First-principles data

| crystal | symmetry | system | theory | result | measured |
|---|---|---|---|---|---|
| rhombohedral Ca2 I1 P1 | R3̄m, no. 166 | - | r2SCAN | volume 29.8 Å^3/atom | volume 29.75 Å³/atom (diffraction) |
| rhombohedral Ce2 Fe8 Mn9 | R3̄m, no. 166 | - | r2SCAN | total magnetic moment per atom 0.19 μB per atom | - |
| monoclinic Ca1 K2 S5 Sc2 | Cm, no. 8 | - | r²SCAN+rVV10 | formation enthalpy -2.06 eV/atom | - |
| hexagonal Al3 Ca1 Ni2 | P6/mmm, no. 191 | - | r2SCAN | calculated electronic band gap 0.00 eV | - |
| tetragonal Fe1 Li2 O4 Si1 | P4/nmm, no. 129 | - | r²SCAN+U | total magnetic moment per atom 0.00 μB per atom | - |
| monoclinic K1 O6 Os2 | C2/m, no. 12 | - | PBE | total magnetic moment per atom 0.00 μB per atom | - |
| Mn(HCO3)2 | P21/c | - | r²SCAN+U+rVV10 | formation enthalpy -1.51 eV/atom | - |
| RbNaHg2Cl6 | Pmn21 | - | HSE06 | calculated electronic band gap 3.43 eV | - |
| monoclinic Mo2 Ni1 O6 | C2/m, no. 12 | - | r²SCAN+U | total magnetic moment per atom 0.00 μB per atom | - |
| tetragonal Ca1 O4 S1 | I4₁/a, no. 88 | - | r²SCAN+U | volume 11.4 Å^3/atom | Ca1 O4 S1 (Cmcm): volume 12.76 Å³/atom (diffraction) |
| monoclinic Hf2 O6 Ti1 | C2/c, no. 15 | - | PBE | theoretical density 8.31 g/cm^3; E_compound − E_competing phases 63 meV/atom; cohesive energy 7.36 eV/atom | - |
| RbNiFeF7 | P4mm | - | r2SCAN | theoretical density 3.81 g/cm^3; E_compound − E_competing phases 60 meV/atom; cohesive energy 4.07 eV/atom | - |
| gamma-MnO₂ | C2/m, no. 12 | element: Li | r²SCAN+U | average Li insertion potential 3.39 V; theoretical specific capacity for lithium insertion 100 mAh/g | - |
| rhombohedral Mn2 Ni1 O6 Ti1 | R3, no. 146 | - | r²SCAN+rVV10 | calculated smallest direct gap 1.21 eV | - |
| Mg2CoMnO4 | P2 | - | r²SCAN+U | theoretical density 4.79 g/cm^3; E_compound − E_competing phases 19 meV/atom | - |
| LiMg2AgC6 | P1 | - | r2SCAN | volume 15.7 Å^3/atom | - |